Calculated properties

1. O$_9$Sc$_4$Sr$_3$ (R3): HSE06 hybrid DFT enthalpy of formation -3.36 eV per atom
2. AlB2-type NbB2 (P6/mmm): r2SCAN meta-GGA enthalpy of formation -0.76 eV per atom [expt.: formation enthalpy -247 kJ/mol (298 K, oxygen bomb calorimetry)]
3. BiLi$_5$MgO$_{16}$Sn$_5$ (C222$_1$), (001) facet, on: anion: r2SCAN meta-GGA H adsorption energy at an anion site -2.63 eV
4. Br$_3$OTa (P4$_2$/mnm): r2SCAN+rVV10 bulk modulus B$_0$ 27 GPa
5. AlSb (Pm$\bar{3}$n): HSE06 hybrid DFT calculated direct band gap 1.40 eV, calculated E$_g$ (with SOC) 1.14 eV [expt.: AlSb (F-43m): smallest direct gap 2.22 eV (300 K, optical); AlSb (zincblende, F-43m): band gap 1.62 eV]
6. Cu$_2$GaO$_4$Sc (C2/c), $\mathrm{N_{O}}$: r2SCAN, against HSE06's band edges acceptor CTL w.r.t. VBM 0.58 eV, trap depth of the deepest defect level, relative to the nearest band edge 0.58 eV, photon energy at the acceptor emission maximum 2.13 eV, classical barrier for nonradiative carrier capture 2.48 eV
7. CaAlSiN3 (Cc), (010) surface: r2SCAN meta-GGA IP 4.76 eV
8. Al$_3$CZr$_5$ (P6$_3$/mcm): r2SCAN meta-GGA modulus of elasticity in shear 69 GPa, Young's modulus (Y) 171 GPa
9. Be$_8$C$_5$Mg$_2$ (I4/mmm): HSE06 hybrid DFT calculated direct band gap 1.92 eV
10. MoO(SO4) (P4/n): HSE06 hybrid DFT calculated direct band gap 1.83 eV, calculated E$_g$ (with SOC) 1.78 eV
11. AgBa$_2$F$_2$LiTe$_2$ (Pccm): r2SCAN meta-GGA enthalpy of formation -2.40 eV per atom
12. Ba3BeO3(O2) (Pma2): DFT (PBEsol) bulk modulus B$_0$ 62 GPa
13. Cu$_3$Pt$_4$Sb (I4/mmm), (114) facet, slab: large: r2SCAN meta-GGA energy of adsorption of H$_2$O (r²SCAN meta-GGA) -0.45 eV, energy of adsorption of NH$_3$ (r²SCAN meta-GGA) -0.81 eV, H$_2$O adsorption energy minus NH$_3$ adsorption energy with the r2SCAN meta-GGA functional 0.36 eV
14. AlBiO$_6$SrTi (R3), (01$\bar{1}$2) facet: r2SCAN meta-GGA surface energy σ 1.14 J m-2
15. Ca$_7$HgO$_{16}$Sr$_8$ (Fmmm): r2SCAN0 crystallographic density D$_x$ 4.85 g/cm3, E$_{hull}$ (compound itself excluded from the hull) 74 meV/atom
16. OTa (Pm$\bar{3}$m): r2SCAN meta-GGA total magnetic moment per atom 0.00 μB/atom
17. SrYGaGeO6 (Pc): r2SCAN meta-GGA optical dielectric constant calculated with r2SCAN 4.15
18. Cu2InGaS4 (I-42m): DD-r2SCANH with spin-orbit coupling calculated E$_g$ 1.42 eV
19. Ac$_2$HfMgSe$_6$ (P2$_1$/c): HSE06 hybrid DFT calculated E$_g$ 2.37 eV
20. Ca$_3$Se$_4$Sn (Cmmm), $\mathrm{Na_{Ca}}$: the study of a defect (r2SCAN, against HSE06's band edges, with one trapped carrier's self-interaction removed) defect formation energy E$_f$ (E$_F$ at midgap, most favorable chemical potentials) -0.82 eV
21. Ag$_2$F$_4$Zn (Fd$\bar{3}$m): r2SCAN meta-GGA volume per atom 15.2 Å^3/atom
22. MgTe$_4$Zn$_3$ (P$\bar{4}$3m), (331) facet: r2SCAN+rVV10 surface energy σ 0.54 J m-2
23. Mg$_4$O$_5$Zn (C2/m): r2SCAN+rVV10 total magnetic moment per atom 0.00 μB/atom
24. La2TeO6 (P21): HSE06 hybrid DFT calculated direct band gap 4.86 eV, calculated E$_g$ (with SOC) 4.84 eV [expt.: La2TeO6 (P212121): optical gap 4.3 eV (roughly, at an unstated temperature, from a diffuse-reflectance Tauc plot, on a powder), band gap 4.3 eV (powder, diffuse reflectance)]